AlLaO8Ta2 (Imm2, no. 44) by PET-OMat-S (machine-learned potential) → average volume per atom 13.4 A^3/atom
ordered Mg0.25Cd0.25Zn0.5O (Cmmm, no. 65) by vdW-DF2 → lowest zone-center optical phonon frequency (negative if imaginary) -108.2 cm^-1
Mo2N4TaW (P-3m1, no. 164), at p = 6 GPa by GGA-PBEsol → ρab (phonon-limited, 300 K) 9.968 micro-ohm cm, phonon-limited resistivity along the c axis at 300 K 44.33 micro-ohm cm, λep 0.594, electron MFP at 300 K 6.562 nm
A15 V3Ga (Pm-3n), -1.5% biaxial strain in the (001) plane by PET-MAD-S 1.6 (machine-learned potential) → lowest zone-center optical phonon frequency (negative if imaginary) 104.6 cm^-1
MgZr4Cu (P4/mmm) by SevenNet-l3i5 (machine-learned potential) → lowest zone-center optical phonon frequency (negative if imaginary) 61.46 cm^-1
IrCu (R-3m) by DFT-LDA → average volume per atom 12.6 A^3/atom
rock-salt SeSn by GGA-PBEsol → vL (polycrystal) 3.902 km/s, transverse wave speed cT in a polycrystalline solid 2.181 km/s, ΘD (elastic) 242.9 K; vs measured: SeSn (Pnma): transverse speed of sound 1250 m/s (ultrasonic pulse echo), Debye temperature 189 K (polycrystal, calorimetric, T^3 term of the low-temperature heat capacity); SeSn (α, Pnma): longitudinal speed of sound 2717 m/s
Al3Nb2TaTi3W3 (Cmm2, no. 35) by GGA-PBEsol → vL (polycrystal) 5.247 km/s, transverse wave speed cT in a polycrystalline solid 2.735 km/s, ΘD (elastic) 360.6 K
γ-O2Te (P2_12_12_1, no. 19), under +1.5% shear between [010] and [001] by N12 → lowest zone-center optical phonon frequency (negative if imaginary) 57.41 cm^-1, relative permittivity εr (electronic contribution, averaged over directions) 4.713, mean long-wavelength refractive index 2.171; vs measured: unstrained O2Te (alpha, tetragonal paratellurite, P41212): electronic permittivity 5.38 (single crystal, along c, 300 K, FT-IR reflectance); unstrained O2Te (paratellurite, P41212): refractive index 2.41 (single crystal)
As2NiTi6 (P-62m, no. 189) by r²SCAN → ρ(300 K) 60.0 micro-ohm cm
ordered Ga0.625Al0.375As (P3m1, no. 156) by LAK → calculated band gap 1.61 eV
scheelite CaO4W, under +1.12% shear between [110] and [001] by r²SCAN → E_strain 0.174 meV atom⁻¹, shearing stress 0.384 GPa
CsHS (P2_1/m, no. 11) by GGA-PBEsol (remark: without LO-TO splitting) → highest Γ-point phonon frequency 2571 cm^-1
Nb3MoRu2 (P4/mmm) by MACE-MPA-0 (machine-learned potential) → average volume per atom 16.4 A^3/atom
Mo4NbTi (P-3m1, no. 164) by PET-OMat-S (machine-learned potential) (remark: without LO-TO splitting) → highest Γ-point phonon frequency 291 cm^-1
Na2PdPtP2S8 (Fmmm) by optB88-vdW → electron effective mass 0.51 mₑ
Cu2Ni (C2/m, no. 12), in the unit cell of PtCu2 by r2SCAN+rVV10 → calculated band gap 0.00 eV
In3SnPb2Sb3 (R3) by r²SCAN → heat of formation -0.04 eV/atom
HfMgPtZn (F-43m, no. 216), (001) biaxial strain, ε = +0.75% by r²SCAN (remark: without LO-TO splitting) → highest Γ-point phonon frequency 275 cm^-1
InGa4AlNP5 (Cm) by LAK (remark: doubtful: it includes the strain energy of another functional's geometry) → heat of formation -0.52 eV/atom
ordered Sr0.25Ca0.75O (Pm-3m, no. 221) by HSE06+BSE → index of refraction at 589 nm (excitons included) 1.962
Mn3S2Te2Zn (Pm, no. 6) by MACE-MPA-0 (machine-learned potential) (remark: doubtful) → heat of formation -0.40 eV/atom
Hg2SSeTeZn (P2_1, no. 4) by r²SCAN (remark: doubtful: the gap is so narrow that the bands may be inverted) → harmonic average of the effective mass of holes over crystal directions 0.076 mₑ
O8PVY2 (I-4m2, no. 119) by DD-RSH-CAM → calculated Eg (direct) 6.684 eV